Task: estimate the GFN1-xTB (tight binding) result for dhcp palladium (P63/mmc) ((0001) biaxial strain, ε = +1%).
Answer: lowest zone-center optical phonon frequency (negative if imaginary) 33.44 cm^-1

Q: What does AM05 give for monoclinic BiRbO2 (C2/c)?
A: The computed smallest valence-to-conduction band gap at the same k-point is 1.990 eV.

Task: estimate the EAM (force field) result for monoclinic ZrCu (Cm) ((001)-plane biaxial strain: +1%, cell clamped out of plane) (remark: doubtful: it relaxed to a cell whose proportions differ from the given one's by over 8%).
Answer: strain-induced change in total energy 3.467 meV per atom and mean in-plane stress (negative in compression) 3.041 GPa

Q: What does SCAN give for hexagonal indium metal (P6/mmm)?
A: The D(E) averaged from about 0.2 eV below to about 0.2 eV above EF is 0.454 states/eV per atom.

Q: What does GGA-PBE give for orthorhombic TaSb2BiO10 (Amm2) (remark: doubtful)?
A: The direction-averaged hole mass mh (harmonic mean) is 3.190 m₀.

Task: estimate the PET-OMat-S (machine-learned potential) result for cubic MgIr3N (Pm-3m).
Answer: lowest zone-center optical phonon frequency (negative if imaginary) -153.7 cm^-1

Q: What does r2SCAN meta-GGA give for TiAlNb5Ru7 (Amm2)?
A: The ΔHf is -0.45 eV per atom.

As measured, CuInSe2 (I-42d) at ambient pressure has a volume of 24.26 Å³/atom (diffraction).
Task: estimate the GGA-PBEsol result for CuInSe2 (P-4m2) (at 2 GPa).
Answer: volume 23.4 Å³/atom

As measured, CdTe (F-43m) has a Debye temperature of 162 K. As measured, CdTe (zincblende, F-43m) has a Poisson's ratio of 0.41, a longitudinal speed of sound of 3.4 km/s (300 K) and a transverse speed of sound of 1.7 km/s (300 K).
Q: What does MACE-MPA-0+D3(BJ) (machine-learned potential) give for wurtzite cadmium(II) telluride?
A: The single-crystal elastic constant C44 is 8.67 GPa, the Poisson's ratio (Voigt–Reuss–Hill average) is 0.376, the longitudinal sound velocity vl (polycrystalline) is 3.021 km/s, the polycrystalline transverse sound velocity is 1.345 km/s and the θD from the mean sound velocity is 138.0 K.

Task: estimate the HSE06 hybrid DFT result for orthorhombic VTa3O10 (Amm2).
Answer: computed smallest valence-to-conduction band gap at the same k-point 3.400 eV

Q: What does PBE+D3(BJ) give for rhombohedral FePSe3 (R-3) ((0001) biaxial strain, ε = -2.4%) (remark: doubtful)?
A: The lattice constant a is 6.012 Å, the c-axis lattice parameter is 17.78 Å, the ρ_calc is 5.796 g cm⁻³, the average distance from each atom to its closest neighbor is 2.280 Å, the smallest first-neighbour distance of phosphorus is 2.163 Å and the longest P bond length in the first coordination shell is 2.289 Å.

Q: What does EAM (force field) give for PtPdFe2 (C2/m)?
A: The volume is 12.9 Å³/atom.

Q: What does GFN1-xTB (tight binding) give for trigonal Al4Ga2NAs5 (P3m1)?
A: The volume is 20.6 Å³/atom.

Q: What does GGA-PBE give for orthorhombic Ni5Ge3 (Cmmm)?
A: The ΔHf is -0.19 eV per atom.

When TaSe2 (P63/mmc) is measured, the volume is 21.67 Å³/atom (diffraction).
Q: What does r²SCAN+rVV10 give for TaSe2 (Pa-3)?
A: The volume is 21.3 Å³/atom.

Task: estimate the PET-OMat-S (machine-learned potential) result for Hf4CN3 (R-3m).
Answer: volume 11.9 Å³/atom